Calculated properties

With r2SCAN, we obtain for CaC6 (Pm-3m) a density of states within about 0.2 eV of the Fermi level of 0.503 states/eV per atom.
Calculations on GaBNP (P3m1, #156) (external pressure of 5 GPa) with LDA yield a calculated band gap of 0.51 eV.
With PBE, we obtain for 3C-SiC (under uniaxial strain of +0.75% in the [110] direction) a density of 3.139 g/cm³, a mean distance to the nearest neighbour of 1.900 Å, a shortest distance from C to its first shell of neighbours of 1.900 Å, a longest distance from C to its first shell of neighbours of 1.906 Å and a mean transverse strain of -0.113 %. Experimentally, unstrained SiC (zincblende, F-43m) has a density of 3.17 g/cm³ (300 K).
With PBE+D3(BJ), we obtain for γ-GaSe (biaxially strained by +3% in the (0001) plane) an energy relative to the unstrained cell of 13.38 meV/atom and a mean in-plane stress, positive in tension of 2.893 GPa.
With HSEsol, we obtain for SrCaTi2O6 (Cmcm, #63) a calculated band gap of 3.47 eV.
With rVV10, we obtain for GeCr2SiTe6 (R3, #146) (+0.75% shear, axes [1-100] and [11-20]) a mean distance to the nearest neighbour of 2.596 Å, a shortest distance from Ge to its first shell of neighbours of 2.369 Å and a longest distance from Ge to its first shell of neighbours of 2.657 Å.
With MACE-MPA-0 (machine-learned potential), we obtain for Ni7Au (Fm-3m, #225) (+3% shear, axes [110] and [001]) an energy relative to the unstrained cell of 4.000 meV/atom and a shear stress of 3.612 GPa.
With MACE-MPA-0 (machine-learned potential), we obtain for a two-dimensional crystal of HfSSe (+1.6% uniaxial strain along the shortest lattice vector) (remark: without LO-TO splitting) a top optical phonon of 287 cm-1.
Calculations on Cu2InGaO4 (C2/m, #12) (under uniaxial strain of +1% in the [001] direction) with r2SCAN yield a calculated smallest direct gap of 1.026 eV.
Calculations on ordered Hf0.75Zr0.25N (Cmmm, #65) (external pressure of 3 GPa) with PBE yield a lattice constant a of 6.414 Å, a lattice constant b of 9.070 Å, a lattice constant c of 3.205 Å, a density of 12.16 g/cm³, a mean distance to the nearest neighbour of 2.251 Å and a shortest distance from N to its first shell of neighbours of 2.234 Å.
Calculations on CdZnGeO4 (Imma, #74) (using the CdZnSnO4 cell parameters) with PBEsol yield a mean distance to the nearest neighbour of 1.953 Å and a mean distance from the Ge site to its 4 nearest neighbours of 1.836 Å.
Calculations on SmB5P (P4mm) (+1.2% uniaxial strain along [001]) with SevenNet-0 (machine-learned potential) yield a volume of 11.7 Å³/atom.
Calculations on HfTaNi6 (P-6m2, #187) (biaxially strained by +2% in the (11-20) plane) with MACE-MPA-0 (machine-learned potential) yield an energy relative to the unstrained cell of 10.82 meV/atom and a mean in-plane stress, positive in tension of 6.794 GPa.
Calculations on LuFe2O4 (R-3m) (spins alternating (10-10) planes) with HSEsol yield a net moment of 0.00 μB/atom. In experiments on LuFe2O4 (charge-ordered layered rhombohedral-derived, R-3m), the saturation moment per atom is 0.4143 μB (magnetisation).
With PET-OMAD-S (machine-learned potential), we obtain for ScInAl2N4 (P2/m, #10) (remark: without LO-TO splitting) a top optical phonon of 668 cm-1.
Calculations on ZrMoC2 (P4/mmm, #123) with PBEsol yield a density of 7.761 g/cm³, a mean distance to the nearest neighbour of 2.230 Å, a lattice constant a of 3.183 Å, a lattice constant c of 4.460 Å and a mean distance from the Zr site to its 6 nearest neighbours of 2.244 Å.
Calculations on YLuAl2O6 (P-3m1, #164) with PBE yield a lattice constant a of 3.430 Å, a lattice constant c of 11.48 Å, a density of 5.873 g/cm³, a mean distance to the nearest neighbour of 1.941 Å, a shortest distance from Lu to its first shell of neighbours of 2.222 Å and a longest distance from Lu to its first shell of neighbours of 2.222 Å.
Calculations on HfNi4Sn (F-43m, #216) (biaxially strained by -2% in the (001) plane) with PBEsol yield a volume of 12.9 Å³/atom.
Calculations on alpha-Ge3N4 with PBE0 yield a calculated smallest direct gap of 4.705 eV.
Calculations on B3 HfN with LDA yield a density of states within about 0.2 eV of the Fermi level of 0.332 states/eV per atom and a mean Fermi velocity of 7.235 10⁵ m/s.
With PBE, we obtain for ScInN2 (Pna21) an energy of formation of -0.78 eV/atom.
With PET-OMat-S (machine-learned potential), we obtain for CoNiCu2 (Pmm2, #25) a bulk modulus of 171 GPa.
Calculations on AlB3N4 (P-6m2, #187) with r²SCAN+rVV10 (remark: doubtful: it includes the strain energy of another functional's geometry) yield an energy of formation of -0.76 eV/atom.
With HSE06@PBE, we obtain for TeO2 (P43212) (+1.6% biaxial strain in the (001) plane) a calculated band gap of 3.67 eV. In the lab, unstrained TeO2 (α, P41212) shows an optical gap of 3.75 eV.